Simulation summary

formula	symmetry	case	functional	remark	result	expt.
Mo4V3	I4/mmm	-0.75% (110) biaxial strain	PET-OMAD-S (machine-learned potential)	-	mean atomic volume 14.1 A^3/atom	-
Hg2Pb4Se3Te3	Cm	pressure: 1.5 GPa	WC	-	calculated band gap 0.00 eV	-
TaNb2MoCo8	P3m1	at 2.5 GPa	DFT-PBEsol	-	density of states within about 0.4 eV of the Fermi energy 1.480 states/eV per atom; spin polarization near the Fermi level -3.83 %; max. atomic spin moment ms 0.358 Bohr magnetons	-
CaCd2O3	Cmmm	-	DFT-PBEsol	-	mean atomic volume 14.8 A^3/atom	-
Sn5C2Si3	Imm2	-	DFT-PBEsol	-	mean atomic volume 22.6 A^3/atom	-
Al4HfIr5	P4/mmm	uniaxially strained by +2.25% along [001]	M06-SX	-	density of states within about 0.2 eV of the Fermi energy 0.107 states/eV per atom	-
CdPb4Se5	I4/mmm	-	WC	doubtful: it includes the strain energy of another functional's geometry	enthalpy of formation -0.52 eV/atom	-
Nb2Rh2AlSb	I-42d	on the lattice of Nb2Rh2InSb	DFT-HSE06	-	bulk modulus B 146 GPa	-
RuSiTa	Pnma	-	GAM	-	enthalpy of formation -1.00 eV/atom	-
Mn4SnC2As	P-6m2	-	PET-OMat-S (machine-learned potential)	not the ground state	enthalpy of formation -0.05 eV/atom	-
Co2S3 (cobalt(III) sulfide)	R-3c	-	v2-sregTM	-	density of states within about 0.2 eV of the Fermi energy 0.196 states/eV per atom	-
ZrTaSnTe6	Cm	-	rVV10	-	density of states within about 0.2 eV of the Fermi energy 0.357 states/eV per atom; GH 16.37 GPa; Young's modulus (Voigt–Reuss–Hill average) 41.28 GPa; polycrystalline Poisson's ratio ν (Hill average) 0.261	-
Cd5Mg2Te7	R3m	+2.25% biaxial strain in (0001), no Poisson relaxation	DFT-HSE06	-	calculated band gap 1.66 eV	-
Ge3Ni2PdPtSi	Pm	uniaxially strained by -2.4% along [001]	DFT-r2SCAN	-	density of states within about 0.2 eV of the Fermi energy 0.291 states/eV per atom; E_strain 4.024 meV per atom; uniaxial stress (tension positive) -3.627 GPa	-
Cd4GeO8Si	P2/m	+1.6% (010) biaxial strain	evGW0@r²SCAN	-	calculated minimum direct band gap 1.939 eV	-
C16H30Si2	P-1	at 2 GPa	rVV10	-	mean atomic volume 7.8 A^3/atom	C16H30Si2 (P-1) at ambient pressure: volume 9.78 Å³/atom (178 K, diffraction)